Computed values

Q: What does r2SCAN+rVV10 give for Hf5S2Se8 (space group C2/m)?
A: The volume per atom is 25 Å3/atom.

Task: estimate the EAM (force field) result for Mo1 Ta5 (space group Cmmm, #65) (at 12 GPa).
Answer: volume per atom 17 Å3/atom

Q: What does rigid-ion Morse (force field) give for Ge1 O8 Sr4 Ti1 (space group Cmmm, #65)?
A: The volume per atom is 13 Å3/atom.

Task: estimate the HSE06 result for Cd2 Mg1 Se5 Sn2 (space group R-3m, #166).
Answer: volume per atom 24 Å3/atom

Q: What does EAM (force field) give for Fe2Co3Pd4 (space group C2/m)?
A: The volume per atom is 13 Å3/atom.

Task: estimate the r2SCAN result for In2 Ni3 Sn3 (space group R-3m, #166).
Answer: volume per atom 19 Å3/atom

Task: estimate the PET-OMat-S (machine-learned potential) result for Ag1 Cu1 Ge1 Hg1 Se4 (space group Aem2, #39).
Answer: volume per atom 26 Å3/atom

Task: estimate the r2SCAN+rVV10 result for tungsten diselenide (space group P-6m2, #187) (-1.5% biaxial strain in the (0001) plane).
Answer: volume per atom 21 Å3/atom
When unstrained WSe2 (P63/mmc) is measured, the volume is 20.26 Å³/atom (diffraction).

Task: estimate the PBEsol result for Hf1 N5 Ti4 (space group Immm, #71) (+0.5% uniaxial strain along [010]).
Answer: volume per atom 10 Å3/atom

Q: What does PET-OMat-S (machine-learned potential) give for magnesium aluminum oxide (space group R3m, #160) (-2.4% uniaxial strain along [11-20])?
A: The volume per atom is 10 Å3/atom.
Measurements on unstrained MgAl2O4 (Fd-3m) find a volume of 9.87 Å³/atom (diffraction).

Q: What does MS-B86bl give for Co9 Cr2 Fe1 N3 (space group P-3m1, #164)?
A: The volume per atom is 10 Å3/atom.

Task: estimate the MEAM (force field) result for Mg1 Y2 (space group I4/mmm, #139).
Answer: volume per atom 29 Å3/atom

Task: estimate the HSE06 result for Ag1 Au1 Cu4 Y6 (space group I4/mmm, #139).
Answer: volume per atom 22 Å3/atom

Q: What does PBEsol give for Al1 Bi2 O6 Ru1 (space group R-3, #148) (+1% biaxial strain in the (0001) plane)?
A: The volume per atom is 12 Å3/atom.

Q: What does PBEsol give for Ta5 V3 (space group P4/mmm, #123) (+2% biaxial strain in the (001) plane)?
A: The volume per atom is 16 Å3/atom.

Task: estimate the MACE-MPA-0+D3(BJ) (machine-learned potential) result for Ba2 Pd2 S3 Se1 (space group Ima2, #46).
Answer: volume per atom 25 Å3/atom

Task: estimate the vdW-DF3-opt1 result for Y3NiZn2Al3 (space group P-62m) (-1% uniaxial strain along [0001]).
Answer: volume per atom 19 Å3/atom

Q: What does HSE06 give for Sb1 Sc1 Te1 (space group P4/nmm, #129)?
A: The volume per atom is 25 Å3/atom.

Task: estimate the r2SCAN result for Hf3 In1 O1 (space group Cmcm, #63).
Answer: volume per atom 18 Å3/atom

Q: What does rSCAN give for As2 Hf1 Mn2 (space group I4/mmm, #139)?
A: The volume per atom is 15 Å3/atom.

Q: What does PET-MAD-S 1.6+D3(BJ) (machine-learned potential) give for LaAlTeSe (space group Pm) (-0.75% uniaxial strain along [010])?
A: The volume per atom is 27 Å3/atom.

Task: estimate the PET-OMat-S (machine-learned potential) result for B2 La1 Ru3 (space group P6/mmm, #191).
Answer: volume per atom 14 Å3/atom
As measured, it has a volume of 13.63 Å³/atom (diffraction).

Q: What does PBEsol give for BaIr (space group R-3m)?
A: The volume per atom is 36 Å3/atom.

Q: What does r2SCAN give for tantalum phosphide (space group I41md, #109)?
A: The volume per atom is 16 Å3/atom.